How well do first-principles methods describe β-BiI?

Highest zone-center phonon (calculated without LO-TO splitting): calculated: r²SCAN+D3(BJ) 132.4 cm⁻¹; PET-OMAD-S+D3(BJ) (machine-learned potential) 130.3 cm⁻¹; r²SCAN+rVV10 132 cm⁻¹; rVV10 123 cm⁻¹; LDA 133.6 cm⁻¹ | lab: 115 cm⁻¹ (polarised Raman at room temperature)
Formation energy: calculated: LDA -0.701 eV/atom; MACE-MPA-0+D3(BJ) (machine-learned potential) -0.542 eV/atom; r²SCAN+D4 -0.339 eV/atom; r²SCAN+D3 -0.333 eV/atom; r²SCAN+rVV10 -0.329 eV/atom; r²SCAN+D3(BJ) -0.514 eV/atom; rev-vdW-DF2 -0.506 eV/atom; PBE+D3(BJ) -0.511 eV/atom | lab: -13.33 kcal/mol, or -0.289 eV/atom (formation enthalpy, 298 K)
Volume: calculated: rVV10 41.23 Å³/atom; PET-MAD-S 1.6+D3(BJ) (machine-learned potential) 40.65 Å³/atom; LDA 38.01 Å³/atom; PET-OMat-S+D3(BJ) (machine-learned potential) 39.35 Å³/atom; MACE-MPA-0+D3(BJ) (machine-learned potential) 39.7 Å³/atom; revPBE+D3 41.49 Å³/atom; optB88-vdW 41.4 Å³/atom; r²SCAN+D4 41.44 Å³/atom; r²SCAN+D3 40.92 Å³/atom; PBE+D3(BJ) 39.43 Å³/atom; PET-OMAD-S+D3(BJ) (machine-learned potential) 35.73 Å³/atom; rev-vdW-DF2 40.49 Å³/atom; r²SCAN+rVV10 40.5 Å³/atom; r²SCAN+D3(BJ) 40.88 Å³/atom | lab: 39.78 Å³/atom (diffraction)
Band gap: calculated: SCAN 0.65 eV; HSE06 1.22 eV; PBEsol 0.66 eV; vdW-DF-cx 0.70 eV; rev-vdW-DF2 0.57 eV; LDA 0.44 eV; optB88-vdW 0.57 eV; r²SCAN0 1.97 eV; PBE 0.71 eV; GW (G0W0@PBEsol) 1.32 eV; r²SCAN 0.97 eV; revPBE+D3 0.67 eV; r²SCAN+rVV10 0.86 eV; r²SCAN+D3(BJ) 0.97 eV | lab: 0.09 eV (ARPES); 0.12 eV (at 316 K, by angle-resolved photoemission, on a single crystal)
Electron mass: calculated: r²SCAN+D3(BJ) 0.202 m_e; rVV10 0.136 m_e; PBE+D3(BJ) 0.153 m_e; r²SCAN+D4 0.206 m_e; revPBE+D3 0.192 m_e; rev-vdW-DF2 0.171 m_e; r²SCAN+rVV10 0.198 m_e; r²SCAN 0.22 m_e; LDA 0.13 m_e | lab: 0.15 m_e (2.6e+18 carriers per cm³, in the basal plane, Shubnikov-de Haas cyclotron mass)